| formula | symmetry | case | measured | theory | result |
|---|---|---|---|---|---|
| Au2 Ni1 Sn2 | P-6m2 | - | - | GGA-PBEsol | cell volume per atom 18.8 A^3/atom |
| Mg5 Pd3 Sc1 Zn3 | Imm2 | - | - | HSE06 | average DOS within approximately ±0.4 eV of the Fermi level 0.323 states/eV per atom |
| alpha-VIr | Cmmm | - | volume = 13.67 Å³/atom (diffraction) | MS0 | cell volume per atom 13.4 A^3/atom |
| Al2 Se5 | C2/m | - | - | r²SCAN+D3(BJ) | hole conductivity effective mass (directional harmonic mean) 0.815 m0 |
| trigonal Se | P3121 | -2.25% biaxial strain in the (10-10) plane | - | rVV10 | minimum optical phonon frequency ω_min at the Γ point (imaginary modes negative) 117.0 cm-1 |
| RuSn2 | I4/mcm | - | - | MS2 | average DOS within approximately ±0.4 eV of the Fermi level 0.620 states/eV per atom |
| ReSeTe | P3m1 | - | - | r²SCAN+rVV10 | cell volume per atom 22.3 A^3/atom |
| Ca1 N2 Si1 | I-42d | - | Ca1 N2 Si1 (Pbca): volume = 12.11 Å³/atom (150 K, diffraction) | r²SCAN | cell volume per atom 12.0 A^3/atom |